YSc6InN8 (C2/m)
functional: PET-OMAD-S (machine-learned potential)
remark: without LO-TO splitting
ω_max(Γ): 636 1/cm

ordered InP0.5As0.5 (P-4m2), -1.5% biaxial strain in the (001) plane
functional: GFN1-xTB (tight binding)
remark: without LO-TO splitting
ω_max(Γ): 332 1/cm

Ba2NiCl4I2 (I4/mmm)
functional: MACE-MPA-0 (machine-learned potential)
remark: without LO-TO splitting
ω_max(Γ): 295 1/cm

rutile-type MgF2, -0.8% biaxial strain in the (001) plane
functional: PBE
remark: without LO-TO splitting
ω_max(Γ): 503 1/cm
expt.: unstrained MgF2 (rutile, P42/mnm): highest zone-centre phonon 511.2 cm⁻¹ (single crystal, 300 K, Raman spectroscopy)

ordered Sn0.5Ge0.5O2 (Cmmm)
functional: PBE
remark: without LO-TO splitting
ω_max(Γ): 744 1/cm

4H-Ge (P63/mmc), +1.8% shear strain between [1-100] and [11-20]
functional: r2SCAN
remark: without LO-TO splitting
ω_max(Γ): 301 1/cm
expt.: unstrained Ge (diamond cubic, Fd-3m): highest zone-centre phonon 300.5 cm⁻¹ (300 K, micro-Raman spectroscopy)

GaAl2As3 (Cc)
functional: PBEsol
remark: without LO-TO splitting
ω_max(Γ): 357 1/cm

TiCu2Al (P4mm)
functional: PBE
remark: without LO-TO splitting
ω_max(Γ): 299 1/cm

orthorhombic CaBr2, +1.2% biaxial strain in the (100) plane
functional: vdW-DF-cx
remark: without LO-TO splitting
ω_max(Γ): 207 1/cm

AlB2P2As (I-4m2)
functional: PBEsol
remark: without LO-TO splitting
ω_max(Γ): 693 1/cm

cassiterite (SnO2), +1% biaxial strain in the (001) plane
functional: PBE
remark: without LO-TO splitting
ω_max(Γ): 690 1/cm
expt.: unstrained SnO2 (rutile, P42/mnm): highest zone-centre phonon 777 cm⁻¹ (single crystal, B2g mode)

Li2Co3TaO8 (R-3m)
functional: MACE-MPA-0 (machine-learned potential)
remark: without LO-TO splitting
ω_max(Γ): 657 1/cm